Simulation summary

Formula  Symmetry  Case  Theory  Remark  Volume [Å³ per atom]  measured
trigonal Ba2TiVS6  P-3m1  -  DFT-PBEsol  -  21.5  -
tetragonal SrC2  -  [110] axis strained uniaxially by -1.5%  PBEsol+D4  -  18.0  unstrained SrC2 (I4/mmm): volume = 19.09 Å³/atom (diffraction)
t-ZrO2  -  at 6 GPa  PET-MAD-S 1.6 (machine-learned potential)  -  10.9  ZrO2 (P42/nmc) at ambient pressure: volume = 11.16 Å³/atom (diffraction)
tetragonal WO3  P-421m  -  PET-MAD-S 1.6 (machine-learned potential)  -  13.9  WO3 (P21/c): volume = 13.24 Å³/atom (diffraction)
rhombohedral NaAuBr2  R-3m  -  PET-OMat-S (machine-learned potential)  -  26.2  -
trigonal Ga7AlAs8  P3m1  -  PET-OMat-S (machine-learned potential)  -  23.8  -
rhombohedral K2TaNbO6  R3m  +1.5% equibiaxial strain in (0001)  PET-OMAD-S (machine-learned potential)  -  13.0  -
Ti2GaSeS2  C2  -  DFT-PBEsol  -  16.2  -
tetragonal ZrOS  P-4m2  -  DFT (LDA)  doubtful: it relaxed to a cell whose proportions differ from the given one's by over 8%  17.8  ZrOS (P213): volume = 15.40 Å³/atom (diffraction)
rock-salt KF  -  [001] axis strained uniaxially by -2%  PBE+D3(BJ)  -  18.9  unstrained KF (Fm-3m): volume = 19.11 Å³/atom (diffraction)
Pt3NiGeSi3  Pm  +3% uniaxial strain along [001]  DFT (r2SCAN)  -  14.8  -
Mo2SSeTe2  P3m1  +1.5% biaxial strain in the (0001) plane  PBE+D3(BJ)  -  21.5  -